| Compound | Space group | System | Functional | Remark | Result | measured |
|---|---|---|---|---|---|---|
| CdGeTe2 | I4/mcm, #140 | - | rev-vdW-DF2 | - | electronic DOS g(EF) 0.431 states/eV per atom | - |
| HfZr4CN4 | R-3m | +4.5% uniaxial strain along [0001], other dimensions held | PET-OMAD-S (machine-learned potential) | - | strain energy 26.72 meV/atom; axial stress under uniaxial loading (tensile positive) 15.35 GPa | - |
| gamma-CuTi | P4/nmm, #129 | - | MACE-MPA-0 (machine-learned potential) | - | structural energy difference relative to the P-6m2 form -245.7 meV/atom | - |
| CFe4 | Pm-3m, #221 | at the lattice parameters of Fe4N | DFT-LDA | - | compression modulus 285 GPa | - |
| Tl3Y | Pm-3m, #221 | at the lattice parameters of YIn3 | DFT (PBE) | doubtful | average Fermi velocity 7.730 10⁵ m/s | - |
| Mg2TlZn | F-43m, #216 | at the lattice parameters of Mg2TlAl | DFT (PBE) | - | electronic DOS in a window of about ±0.2 eV centered on the Fermi energy 0.482 states/eV per atom; average Fermi velocity 11.88 10⁵ m/s | - |
| Ge2Si2Ti3W | Pm, #6 | - | PET-OMat-S (machine-learned potential) | - | formation energy per atom -0.3 eV/atom | - |
| GeO6SiSn | P2, #3 | - | DFT (PBEsol) | - | formation energy per atom -1.7 eV/atom | - |
| CuFI2V | C2/m, #12 | - | rev-vdW-DF2+U | doubtful: differences from other cells or methods may come from unequal k-meshes, smearings or other settings | highest spin moment of any atom 2.665 μB | - |
| C2NbZr | P4/mmm, #123 | - | DFT (PBE) | - | formation energy per atom -0.8 eV/atom | - |
| delafossite CuO2Rh | - | - | GW (G₀W₀@PBE) | - | calculated Eg 1.4 eV | optical gap = 1.9 eV (roughly, at an unstated temperature, by diffuse reflectance, on a powder) |
| CoPtAl2 | P4/mmm | at 6 GPa | DFT (PBEsol) | - | magnetic moment per atom 0.2 Bohr magnetons per atom | - |